DFT results

3C-SiC (F-43m, cubic), (001) plane strained biaxially by -0.5% by HSE06@PBE => calculated band gap 2.21 eV [experiment: unstrained SiC (β (cubic, diamond-type), F-43m): band gap = 2.2 eV]
CuPt-ordered Ga<sub>2</sub>AsSb by HSE03 => calculated band gap 0.00 eV [experiment: GaAs0.5Sb0.5 (alloy, F-43m): band gap = 0.81 eV]
TaBiV<sub>2</sub>O<sub>10</sub> (Pm, monoclinic) by PBE0 => calculated band gap 1.73 eV
SnGeTe<sub>2</sub> (R-3m, rhombohedral), uniaxial strain ∥ [11-20]: +1% by GGA-PBEsol (remark: doubtful: the gap is so narrow that the bands may be crossed or inverted) => calculated band gap 0.08 eV
SnCd<sub>2</sub>Zn<sub>3</sub>O<sub>6</sub> (P3m1, trigonal) by r²SCAN => calculated band gap 0.00 eV
SiGe (Pmna, orthorhombic) by HSE06 => calculated band gap 1.05 eV [experiment: Si0.5Ge0.5 (alloy, amorphous): optical gap = 1.43 eV (film, hydrogenated a-Si,Ge:H, about 50 at.% Ge, magnetron sputtered, Tauc plot)]
rock-salt ScN (Fm-3m) by LAK => calculated band gap 0.59 eV [experiment: band gap = 1.2 eV (rock salt, ARPES)]
ZrSSe, nanosheet, fixed TiSSe cell by HSEsol => calculated band gap 0.00 eV
Sb<sub>3</sub>Al<sub>3</sub>N<sub>2</sub>As<sub>4</sub> (P3m1, trigonal) by GGA-PBEsol => calculated band gap 0.00 eV
In2GaAlS6 (R3), at 4 GPa by GW (G₀W₀@PBE) => calculated band gap 1.84 eV
InBN<sub>2</sub> (R3m, rhombohedral), at a pressure of 2.5 GPa by optB88-vdW => calculated band gap 0.83 eV
B20 NiSi (P2<sub>1</sub>3, cubic), +2.4% [001] uniaxial strain, lateral dimensions fixed by GGA-PBEsol => calculated band gap 0.00 eV [experiment: unstrained NiSi (Pnma): band gap = 0 eV (a metal, no gap)]
Ga<sub>2</sub>AsBi (R3m, rhombohedral) by GGA-PBEsol => calculated band gap 0.00 eV
NaAgO (P-43m, cubic) by PBE+D3(BJ) => calculated band gap 0.00 eV
ordered In0.5Ga0.5AlO3 (R3), ε_[0001] = +1.2%, uniaxial by GGA-PBEsol => calculated band gap 3.01 eV
PbGe2SnTe5 (P3m1), P3m1 order with 30% unlike pairs by rev-vdW-DF2 => calculated band gap 0.00 eV